DFT-HSE06 predicts that a (0001) slab of hexagonal BiNa3 [P6_3/mmc, No. 194] (film thickness 14.4 Å) has a calculated E_gap of 0.45 eV. When BiNa3 (monolayer (single triple layer), (001) oriented, P63/mmc) is measured, the band gap is 0.44 eV (monolayer, film, 5 K, scanning tunnelling spectroscopy).
SevenNet-0+D3(BJ) (machine-learned potential) gives Ti2ZrSc4O12 [R-3, No. 148] a polycrystalline shear modulus in the Voigt-Reuss-Hill approximation of 83.65 GPa, an E_VRH of 216.8 GPa, a stiffness matrix element C11 of 328.7 GPa, a stiffness matrix element C12 of 160.4 GPa, a stiffness matrix element C13 of 130.0 GPa and a stiffness matrix element C33 of 185.7 GPa.
PET-OMAD-S (machine-learned potential) gives a neutral vacant Ga site (site 3 of 3) in AlGa5Sb6 [P2, No. 3] (24-atom supercell, referenced to the pure elements) an E_form of 2.17 eV.
DFT-PBEsol predicts that a (010) slab of BiSeI [Pnma, No. 62] (film thickness 8.5 Å) has a VBM depth below vacuum of 5.87 eV. In experiments on BiSeI (Pnma), the ionisation energy is 6.3 eV (approximate; BiOI contamination observed on sample surface).
DFT (LDA) gives a (110) slab of Heusler AlMn2V [Fm-3m, No. 225] (film thickness 8.1 Å) (remark: doubtful) a net magnetic moment μ of 0.62 Bohr magnetons per atom.
optB88-vdW gives a (11-20) slab of YNaS2 [R-3m, No. 166] (film thickness 4.0 Å) a CBM depth below vacuum of 2.90 eV.
DFT-PBEsol predicts that a neutral vacant Cr site in MnCrB2 [Amm2, No. 38] (calculated in a cell of 24 atoms) has a mean radial shift ⟨Δr⟩ of the defect's first neighbours (negative if inward) of -0.042 Å and a maximum displacement of a host atom from its unrelaxed position of 0.057 Å.
DFT-PBE gives YBCO (YBa2Cu3O7) (remark: doubtful) a density of states N(E) averaged over approximately EF ± 0.4 eV of 0.351 states/eV per atom.
PW91 predicts that a (100) slab of ordered CoGe0.5Si0.5 [P2_1, No. 4] (film thickness 13.6 Å) (remark: doubtful: it includes the strain energy of another functional's geometry) has an E_surf of 1.46 J/m².
DFT-r2SCAN gives Cu2Na2TeO6 [C2/m, No. 12] a largest local spin magnetic moment μ_spin of 0.650 μB.
DFT-r2SCAN gives the (010) surface of GaAl2As3 [Imm2] (18.3 Å film) a VBM depth below vacuum of 5.42 eV.
DFT-PBEsol gives a (100) slab of Al2NiNb [I-4m2, No. 119] (film thickness 5.7 Å) (remark: doubtful: it includes the strain energy of another functional's geometry) an E_surf of 2.10 J/m².
DFT-PBEsol predicts that ordered Ge0.5Si0.5O2 [Cmmm, No. 65] has a cell parameter a of 6.084 Å, a b of 6.140 Å and a unit cell dimension c of 2.795 Å.
DFT-PBEsol predicts that a neutral Bi-on-Mn antisite in BiMnK [P4/nmm, No. 129] (calculated in a cell of 24 atoms) has a net μ_spin per cell of 4.097 μB and a largest local spin magnetic moment μ_spin of 3.879 μB.
DFT (LDA) predicts that a (11-20) slab of ZnMnSe2 [P3m1, No. 156] (film thickness 8.1 Å) has a net magnetic moment μ of 1.25 Bohr magnetons per atom.
DFT-PBEsol predicts that Ga substituting for Ge (site 1 of 2) in Ge2SiN4 [Cc] (1 in 8) has a net μ_spin per cell of 0.999 μB and a largest local spin magnetic moment μ_spin of 0.090 μB.